At the PBEsol level, HfNb17N18 (space group No. 44) shows a calculated largest energy gap near the Fermi level of 0.270 eV and a calculated E_gap (HOMO-LUMO) of 0.000 eV. At the r2SCAN+D3(BJ)-ATM level, a neutral vacant N site (VN) (site 2 of 2) in orthorhombic magnesium germanium nitride (cell size N_atoms = 32) shows a calculated largest energy gap near the Fermi level of 1.547 eV and a calculated E_gap (HOMO-LUMO) of 0.611 eV. Measurements on MgGeN2 (Pna21) find a band gap of 4.28 eV (film, optical transmittance). According to PBE, ScHF2 (space group P4/mmm) has a calculated largest energy gap near the Fermi level of 2.996 eV and a calculated E_gap (HOMO-LUMO) of 2.996 eV. At the HSE06@PBE level, O-site F (FO) in GeSiN2O (space group No. 9) (substitution level 1/6) shows a calculated largest energy gap near the Fermi level of 2.134 eV, a calculated E_gap (HOMO-LUMO) of 1.671 eV, a net spin magnetisation per cell of 1 μ_B and a highest spin magnetic moment among all atomic sites of 0.218 μ_B. According to PBE, a neutral Sb vacancy in AlSb (space group F-43m) (32-atom cell) has a calculated largest energy gap near the Fermi level of 0.543 eV and a calculated E_gap (HOMO-LUMO) of 0.000 eV. Experimentally, undoped AlSb (sphalerite, F-43m) has a band gap of 1.6 eV (298 K). At the HSE03 level, cubic perovskite KZnF3 (space group Pm-3m) shows a calculated largest energy gap near the Fermi level of 5.877 eV and a calculated E_gap (HOMO-LUMO) of 5.877 eV. At the PBE level, Pb substituting for In in Ga2AlInO6 (space group R3) (1 in 4) shows a calculated largest energy gap near the Fermi level of 1.410 eV and a calculated E_gap (HOMO-LUMO) of 0.000 eV. According to HSEsol, a neutral vacant O site (Va_O) (next to 2 Nb and 1 Ti) in Ti2NbVO8 (space group No. 1) (cell size N_atoms = 36) has a calculated largest energy gap near the Fermi level of 2.229 eV, a calculated E_gap (HOMO-LUMO) of 0.877 eV, a net spin magnetisation per cell of 6 μ_B and a highest spin magnetic moment among all atomic sites of 1.335 μ_B.